crystal & space group & system & functional & remark & result & expt. \\
\hline
tetragonal Pd6NiSn & #123 & - & PET-OMat-S (machine-learned potential) & - & volume 15.4 Å3/atom & - \\
tetragonal Ba5Bi2OTe & #123 & - & DFT-PBEsol & - & conduction-band effective mass 0.16 m_e & - \\
MgTiAg4 & Cmmm & +1.5% uniaxial strain along [100] & DFT-r2SCAN & - & a-axis lattice constant 4.878 Å; length of lattice vector b 8.780 Å; c 4.836 Å; crystal density 8.076 g/cc; average nearest-neighbor distance ⟨dNN⟩ 2.817 Å; smallest first-neighbour distance of silver 2.811 Å & - \\
Mn7Pd9 & I4/mmm & at 12 GPa & DFT-PBEsol & not the ground state & volume 13.5 Å3/atom & - \\
cubic CaCe2O4 & #227 & - & DFT-PBEsol & - & volume 17.2 Å3/atom & - \\
rhombohedral Ti5Al2CN2 & #166 & - & rMS-RPBEl & - & DOS within ~0.2 eV of EF 0.437 states/eV per atom & - \\
rhombohedral C4F6 & #166 & at 4.5 GPa & HSE06+D3 & - & a-axis lattice constant 7.087 Å; c 7.603 Å; crystal density 2.441 g/cc; average nearest-neighbor distance ⟨dNN⟩ 1.308 Å; smallest first-neighbour distance of carbon 1.187 Å; longest C–X distance (X = first-shell neighbor) 1.447 Å & - \\
monoclinic C5H4Br2OS2 & #15 & at 2 GPa & rVV10 & - & volume 13.3 Å3/atom & C5H4Br2OS2 (C2/c) at ambient pressure: volume = 15.00 Å³/atom (100 K, diffraction) \\
trigonal Ru2Ga2Ge & #164 & - & AM05 & - & theoretical Eg 0.00 eV & - \\
CsGaSe3 & Cc & +3% shear strain between [100] and [010] & DFT-PBEsol & - & hole conductivity effective mass (directional harmonic mean) 1.286 m_e; energy difference ΔE with respect to the unstrained lattice 0.746 meV/atom; tangential stress 0.246 GPa & - \\
In3GaPAs3 & P3m1 & - & DFT-PBEsol & - & volume 26.1 Å3/atom & - \\
Y6Al2CN & P4/mmm & - & DFT-r2SCAN & - & volume 22.5 Å3/atom & - \\
β-acetonitrile (C2H3N) & #36 & at 1 GPa & HSE06+D3 & - & volume 9.3 Å3/atom & C2H3N (Cmc21) at ambient pressure: volume = 10.74 Å³/atom (206 K, diffraction) \\
orthorhombic PdNi2B & #63 & +1% biaxial strain in the (001) plane, other dimensions held & DFT-r2SCAN & - & optical reflectivity at a wavelength of 589 nm 63.60 %; 589 nm refractive index 2.201; k (589 nm) 3.734; 193 nm refractive index 1.523; k (193 nm) 1.772 & - \\
orthorhombic InGa4P2As3 & #44 & -2% uniaxial strain along [010] & DFT-r2SCAN & - & hole conductivity effective mass (directional harmonic mean) 0.311 m_e & - \\
trigonal ZrTi4Se10 & #164 & - & r2SCAN-L & doubtful: it includes the strain energy of another functional's geometry & ΔEf -1.28 eV per atom & - \\
orthorhombic CoGaAl2 & #63 & -2% biaxial strain in the (010) plane & PET-OMat-S (machine-learned potential) & - & volume 14.0 Å3/atom & - \\
tetragonal Ga2Te5 (digallium pentatelluride) & #87 & +1% uniaxial strain along [100] & mBJ & doubtful & conduction-band effective mass 0.24 m_e & - \\
rhombohedral Pb3Sn2O7 & #167 & - & DFT (LDA) & - & theoretical Eg 2.18 eV & - \\
triclinic Li4B4TeSSe6 & #1 & - & PET-OMAD-S (machine-learned potential) & without LO-TO splitting & top zone-centre optical mode 657 1/cm & - \\
β-molybdenum monoboride & #63 & +1% biaxial strain in the (100) plane & DFT-HSE06 & - & theoretical Eg 0.00 eV & unstrained MoB (β, Cmcm): band gap = 0 eV (metallic, no gap) \\
hexagonal RbSnBi & #186 & - & DFT-PBEsol & - & compression modulus 21 GPa & - \\
trigonal SnZnSe2 & #156 & - & r2SCAN+D3(BJ) & - & a-axis lattice constant 3.991 Å; c 15.94 Å; crystal density 5.167 g/cc; average nearest-neighbor distance ⟨dNN⟩ 2.548 Å; smallest first-neighbour distance of selenium 2.361 Å; longest Se–X distance (X = first-shell neighbor) 2.732 Å & - \\
trigonal Zr2TiS6 & #163 & - & vdW-DF3-opt1 & - & hole conductivity effective mass (directional harmonic mean) 0.655 m_e & - \\
tetragonal Ca3In2O6 & #139 & - & mBEEF & - & conduction-band effective mass 0.35 m_e & - \\
RhGa2O6 & Pnnm & - & DFT-PBEsol & - & theoretical Eg 0.00 eV & - \\
HfZrSnS3Se3 & Cm & - & r2SCAN+D3(BJ) & - & average nearest-neighbor distance at the 6-coordinate Sn site 2.643 Å & - \\
orthorhombic Fe5Co5PtNi & #44 & - & DFT-PBEsol & - & volume 11.3 Å3/atom & - \\
orthorhombic Sr4Ru2CoNiSi4 & #39 & - & MACE-MPA-0 (machine-learned potential) & - & ΔEf -0.53 eV per atom & - \\
triclinic C18H14O2S2 & #2 & - & HSE06+D3(BJ) & doubtful: it includes the strain energy of another functional's geometry & ΔEf -0.05 eV per atom & - \\
In3Al4AsSb6 & R3m & - & PET-OMAD-S (machine-learned potential) & - & modulus of rigidity (Hill average) 25.29 GPa; Young's modulus (Voigt–Reuss–Hill average) 64.64 GPa; C11 87.34 GPa; C12 31.66 GPa; C13 26.29 GPa; C33 93.98 GPa & - \\
cubic EuAg4Sn & #216 & - & PET-OMat-S (machine-learned potential) & - & volume 21.8 Å3/atom & - \\